| formula | symmetry | case | theory | remark | result | lab value |
|---|---|---|---|---|---|---|
| Cs$_2$ZnSeSO$_6$ | R-3m, no. 166 | - | MACE-MPA-0 (machine-learned potential) | - | average volume per atom 18 Å^3/atom | - |
| ZrSnTe | P4/nmm, no. 129 | - | DFT (r2SCAN) | - | average DOS within approximately ±0.2 eV of the Fermi level 0.210 states/eV per atom; Voigt–Reuss–Hill shear modulus 57.43 GPa; E$_{Hill}$ 141.5 GPa; second-order elastic constant C$_{11}$ 152.0 GPa; second-order elastic constant C$_{12}$ 66.35 GPa; second-order elastic constant C$_{13}$ 46.62 GPa | - |
| Sc$_6$BN$_7$ | C2/m, no. 12 | - | DFT (PBEsol) | - | mean B-site bond distance (CN = 6) 2.089 Å | - |
| RbYOSe | Pmm2, no. 25 | - | DFT (PBE) | doubtful | hole eff. mass (directional harmonic avg.) 0.632 m0 | - |
| FeB-type TiSi | - | +2.4% (100) biaxial strain | DFT (PBEsol) | - | average DOS within approximately ±0.2 eV of the Fermi level 0.334 states/eV per atom | - |
| HfSi$_2$CGe$_2$ | P3m1, no. 156 | - | PW91 | doubtful: it includes the strain energy of another functional's geometry | formation energy 0.2 eV/atom | - |
| Al$_4$P$_2$AsSb | Pmm2, no. 25 | - | DFT-LDA | - | conduction-band effective mass 0.27 m0 | - |
| Ca3Ag3AsP2 | P-62c | - | r2SCAN+D3(BJ)-ATM | - | average volume per atom 20 Å^3/atom | - |
| hcp Ni | P6$_3$/mmc, no. 194 | +3% (0001) biaxial strain | DFT (PBEsol) | - | average DOS within approximately ±0.2 eV of the Fermi level 2.105 states/eV per atom; spin polarization near the Fermi level -83.33 %; max. atomic spin moment m$_s$ 0.645 μ_B; strain energy per atom 21.76 meV/atom; mean in-plane stress (negative in compression) 10.41 GPa | unstrained Ni (fcc, Fm-3m): ordered moment 0.6 μB (for Ni, 0 K, neutron diffraction) |
| Ca$_3$VN$_3$ | Cmcm, no. 63 | - | WC | - | computed lowest direct bandgap 0.999 eV | - |
| GdMnCu4Pb | Pnma | - | PBE+U | - | lattice constant a 8.607 Å; lattice parameter b 5.043 Å; cell length c 10.93 Å | - |
| BiSbO$_4$ | Cmmm, no. 65 | +0.8% (001) biaxial strain | DFT-LDA | - | computed lowest direct bandgap 1.631 eV | - |
| IrCo$_2$Si$_6$ | P-3m1, no. 164 | - | DFT (PBEsol) | - | average volume per atom 13 Å^3/atom | - |
| AlZnInO$_4$ | R3m, no. 160 | - | DFT (PBE) | - | computed band gap 1.8 eV | - |
| B$_6$N$_5$Sb | R32, no. 155 | - | HSE06@PBE | - | computed band gap 1.5 eV | - |
| CdBiSe$_2$Cl | - | atomically thin sheet | DFT (PBEsol) | - | ionization potential (IP) 5.7 eV | - |
| ZrOs$_2$ | P6$_3$/mmc, no. 194 | +1.2% (0001) biaxial strain | DFT (PBEsol) | - | average volume per atom 17 Å^3/atom | unstrained ZrOs2 (P63/mmc): volume 16.57 Å³/atom (diffraction) |
| TaW$_2$MoS$_8$ | P3m1, no. 156 | +3% [1-100] uniaxial strain, lateral dimensions fixed | r2SCAN+D3(BJ) | - | average DOS within approximately ±0.4 eV of the Fermi level 0.167 states/eV per atom; strain energy per atom 11.35 meV/atom; uniaxial tensile stress (negative in compression) 6.528 GPa | - |
| ZnGeO$_3$ | C2/m, no. 12 | - | MACE-MPA-0 (machine-learned potential) | - | bulk modulus B$_0$ 136 GPa | - |
| Ba$_3$SrZr$_2$Pb$_2$O$_{12}$ | I4mm, no. 107 | - | DFT (r2SCAN) | - | computed lowest direct bandgap 1.045 eV | - |
| TaW | P2/m | +1% uniaxial strain along [100] | DFT (PBEsol) | - | average DOS within approximately ±0.2 eV of the Fermi level 0.736 states/eV per atom; strain energy per atom 0.966 meV/atom; uniaxial tensile stress (negative in compression) 1.953 GPa | - |
| Al$_5$NP$_3$As | Cm, no. 8 | - | PET-OMat-S (machine-learned potential) | - | bulk modulus B$_0$ 86 GPa | - |
| SiGe$_3$N$_4$O$_2$ | P1, no. 1 | -1.6% [010] uniaxial strain | MACE-MPA-0+D3(BJ) (machine-learned potential) | - | average volume per atom 13 Å^3/atom | - |
| Co$_2$PtNi$_2$ | R-3m, no. 166 | -0.8% (0001) biaxial strain | EAM (force field) | - | average volume per atom 12 Å^3/atom | - |